Simulation summary

- MgTaNbO6 [P-421m], -1.6% uniaxial strain along [001]: PBEsol (remark: without LO-TO splitting) top optical phonon 869 cm⁻¹
- LuScB2S6 [R-3]: r2SCAN mean electron mass 1.05 electron masses
- HfO2 [P42/nmc], -0.8% biaxial strain in the (001) plane: PBEsol calculated smallest direct gap 4.673 eV [experiment: unstrained HfO2 (monoclinic, P21/c): smallest direct gap 5.61 eV (powder, 300 K, diffuse reflectance)]
- NbW2CN2 [C2], +0.75% shear deformation between [100] and [010]: PET-OMat-S (machine-learned potential) energy relative to the unstrained cell 0.388 meV/atom, shear stress 1.591 GPa
- Ga3AsSb2 [I-4m2], +2.4% [001] uniaxial strain: PBE (remark: without LO-TO splitting) top optical phonon 231 cm⁻¹
- MgCd2Mn3Te6 [P4/mmm], at a pressure of 1 GPa: PBEsol density of states within about 0.4 eV of the Fermi level 0.382 states/eV per atom, spin polarisation near the Fermi level -5.80 %, largest spin moment on one atom 4.083 μB
- 3R-LaCuO2: LDA calculated band gap 2.40 eV
- YLuF6 [P2/m]: SevenNet-l3i5 (machine-learned potential) (remark: without LO-TO splitting) top optical phonon 460 cm⁻¹